Simulation summary

CoNiGe2Si2 (space group R3m, #160) (under biaxial strain of +3% in the (0001) plane) was studied in HSE06, where its calculated band gap equals 0.0 eV.

B2Al2NP3 (space group P3m1, #156) (uniaxial [11-20] strain of -0.5%) was studied in PBEsol, where its density of states within about 0.2 eV of the Fermi level equals 0.146 states/eV per atom, its energy relative to the unstrained cell equals 0.234 meV/atom and its uniaxial stress, positive in tension equals -1.118 GPa.

Within PET-MAD-S 1.6 (machine-learned potential), PbTa5C3Ge3 (space group P3m1, #156) (remark: without LO-TO splitting) is found to have a highest zone-center phonon of 662 cm-1.

Experiment gives C5H4N2O2 (P21/m) at ambient pressure a volume of 10.17 Å³/atom (293 K, diffraction). Within rVV10, C5H4N2O2 (space group P21/m, #11) (at 1 gigapascals) is found to have a volume of 9 Å³/atom.

SrO3 (space group P-421m) was studied in MACE-MPA-0 (machine-learned potential) (remark: without LO-TO splitting), where its highest zone-center phonon equals 807 cm-1.

tetragonal Ba2CaReO6 was studied in PBEsol, where its formation energy equals -2.6 eV/atom.

Ag2TlInS4 (space group I-4, #82) was studied in r2SCAN, where its formation energy equals -0.4 eV/atom.

Within r2SCAN, Pd6Mg2B (space group Fm-3m) is found to have a Poisson's ratio (Hill average) of 0.340, a longitudinal speed of sound in a polycrystal of 5.061 km/s, a transverse speed of sound in a polycrystal of 2.494 km/s and an elastic Debye temperature of 341.5 K.

Within PBEsol, ZrScTi2Ni8In4 (space group I4/mmm, #139) is found to have a calculated band gap of 0.0 eV.

Experiment gives Fe7Si (phase not stated) a density of 7.49 g/cm³ (initial density of shock-wave samples). Fe7Si (space group I4/mmm, #139) was studied in PBEsol, where its lattice constant a equals 3.940 Å, its lattice constant c equals 11.06 Å, its density equals 8.101 g/cm³ and its mean distance to the nearest neighbour equals 2.397 Å.

CrNb4 (space group I4/m, #87) was studied in vdW-DF3-opt2, where its density of states within about 0.2 eV of the Fermi level equals 1.259 states/eV per atom.

FeMoF6 (space group R-3, #148) (constrained to the CuMoF6 lattice) was studied in r2SCAN, where its reflectance at 589 nm equals 5.311 %, its refractive index at 589 nm equals 1.578, its extinction coefficient at 589 nm equals 0.142, its refractive index at 193 nm equals 1.985 and its extinction coefficient at 193 nm equals 0.177.

Within PBEsol, PdCuSn6 (space group R-3) is found to have a density of states within about 0.2 eV of the Fermi level of 0.407 states/eV per atom, a shear modulus (Hill average) of 16.36 GPa, a Young's modulus (Hill average) of 45.50 GPa, an elastic constant C11 of 100.3 GPa, an elastic constant C12 of 66.09 GPa and an elastic constant C13 of 60.59 GPa.

Within r2SCAN, MgLa2ZrO6 (space group R-3, #148) is found to have an onset of strong absorption (10 per μm) of 5.187 eV, a reflectance at 589 nm of 13.60 %, a refractive index at 589 nm of 2.168, an extinction coefficient at 589 nm of 0.000, a refractive index at 193 nm of 2.431 and an extinction coefficient at 193 nm of 1.043.

BiGaO3 (space group P4mm, #99) was studied in TASK, where its electron effective mass equals 0.39 m_e.

Within r2SCAN, Al4B3Sb7 (space group Imm2, #44) is found to have a volume of 24 Å³/atom.

Within PBEsol+SOC, Fe2Pt6CuAg (space group Cm, #8) is found to have a magnetic moment of 0.8 μB/atom.

Within r2SCAN, Co2Pt2Rh3 (space group R3m, #160) is found to have a density of states within about 0.2 eV of the Fermi level of 1.195 states/eV per atom, a spin polarisation near the Fermi level of -15.16 % and a largest spin moment on one atom of 2.144 μB.

Ta2W3Ti2 (space group R-3m) was studied in PBEsol+DMFT, where its calculated band gap equals 0.0 eV.

Within MACE-MPA-0 (machine-learned potential), RbFeO6I (space group P312, #149) is found to have an elastic constant C44 of 7.72 GPa, a Poisson's ratio (Hill average) of 0.308, a longitudinal speed of sound in a polycrystal of 3.963 km/s, a transverse speed of sound in a polycrystal of 2.090 km/s and an elastic Debye temperature of 265.3 K.

Within PBEsol, RbInP (space group C2/m, #12) (remark: without LO-TO splitting) is found to have a highest zone-center phonon of 265 cm-1.

Within PET-OMat-S (machine-learned potential), Ti4NiAg (space group P4/mmm, #123) (under biaxial strain of +1% in the (110) plane) is found to have a volume of 16 Å³/atom.

Within r2SCAN, Sn3Ge3Se5Te (space group P4mm) is found to have a volume of 26 Å³/atom.

Pb4CdS2Se3 (space group R-3m, #166) (constrained to the Pb4MgS2Se3 lattice) was studied in HSE06, where its calculated smallest direct gap equals 0.892 eV, its hole mass (harmonic mean over directions) equals 0.208 m_e, its shear modulus (Hill average) equals 25.73 GPa, its Young's modulus (Hill average) equals 67.68 GPa, its elastic constant C11 equals 91.98 GPa and its elastic constant C12 equals 44.67 GPa.

C2N4O4S3 (space group C2/c, #15) was studied in DSH, where its calculated smallest direct gap equals 4.262 eV.

As measured, unstrained TaS2 (Fmm2) has a volume of 35.06 Å³/atom (diffraction). TaS2 (space group R-3m) (+2.4% uniaxial strain along [11-20]) was studied in r2SCAN+D3(BJ), where its volume equals 20 Å³/atom.

Within PBEsol, SrAsH (space group R3m, #160) (under biaxial strain of +0.75% in the (0001) plane) is found to have a volume of 22 Å³/atom.

Within HSE06+D3, CSe2 (space group Cmce, #64) (at 3 gigapascals) is found to have a calculated band gap of 2.2 eV.

VAg8 (space group I4/mmm, #139) (constrained to the VPt8 lattice) was studied in PBEsol, where its calculated band gap equals 0.0 eV.

Within MVS, Ge3S2Te4 (space group P3m1, #156) (under biaxial strain of +1% in the (0001) plane) is found to have a density of states within about 0.2 eV of the Fermi level of 0.447 states/eV per atom.

Within PBEsol, KNaPuCl6 (space group Cm) (+1% biaxial strain in the (001) plane) is found to have a lattice constant a of 12.39 Å, a lattice constant b of 7.294 Å, a lattice constant c of 7.024 Å, a density of 3.281 g/cm³, a mean distance to the nearest neighbour of 2.647 Å and a shortest distance from K to its first shell of neighbours of 3.005 Å.

Within r2SCAN+D3(BJ), BiBr2I (space group C2/m) is found to have a bulk modulus of 12 GPa.